Compound; Space group; Method; Remark; Calculated VBM–CBM gap [eV]; experiment
CsBr3 (cesium bromide); Pnma; DFT (r2SCAN); -; 2.48; -
Ba2Si5N8; Pmn2_1; hybrid DFT (HSE06); -; 4.13; optical gap = 4.0 eV (reflection spectrum)
chalcopyrite AgAlTe2; -; hybrid DFT (HSE06); -; 2.12; band gap = 2.27 eV (chalcopyrite, 300 K)
ZnGa2GeN4; Pmn2_1; TASK; -; 2.94; ZnGa2GeN4 (alloy, P63mc): band gap = 3.02 eV
ordered Ga0.2Al0.8Sb; R3m; hybrid DFT (HSE06); -; 1.34; Ga0.2Al0.8Sb (alloy, F-43m): band gap = 1.49 eV (300 K, cast ingot, p-type 8.6e17 to 2.8e18 cm-3, optical)
BaAu2GeSe4; C222_1; hybrid DFT (HSE06); -; 1.30; -
FeAl2S4 (iron aluminum sulfide); P-3m1; hybrid DFT (HSE06); -; 2.38; -
U-Tc compound U2Tc; Cmmm; DFT (r2SCAN); -; 0.00; -
spinel ZnFeCrO4; Imma; hybrid DFT (HSE06); -; 2.63; -
MgGeAs2; I-42d; an optimally tuned hybrid with spin-orbit coupling; -; 1.55; -
NaSm3Ti2Sb2O14; P2/c; DFT (r2SCAN); 4f levels left out; 2.92; -
ZnAl2GeN4; Pmn21; hybrid DFT (HSE06); -; 4.44; -
Fe2TiSi; Fm-3m; DD-r²SCANH; -; 1.14; Fe2TiSi (full Heusler L2_1, Fm-3m): band gap = 0.4 eV (film, 300 K, optical absorption)
In2O3; Pbcn; hybrid DFT (HSE06); -; 2.53; In2O3 (Ia-3): band gap = 2.7 eV (300 K, indirect)
ordered Mg0.75Zn0.25Te; P-43m; DD-r²SCANH with spin-orbit coupling; -; 3.12; -
Zr-Co-Bi compound ZrCoBi; F-43m; DFT (r2SCAN); -; 1.14; -